Gd2S3-type scandium sesquioxide | DD-RSH-CAM | bandgap calculated with the DD-RSH-CAM functional 4.90 eV [lab value: Sc2O3 (Ia-3): band gap 6.0 eV (approximate)]
Sr2SiS4 [P21/m] | DD-RSH-CAM | bandgap calculated with the DD-RSH-CAM functional 4.79 eV [lab value: band gap 4.35 eV (monoclinic P21/m, powder, diffuse reflectance)]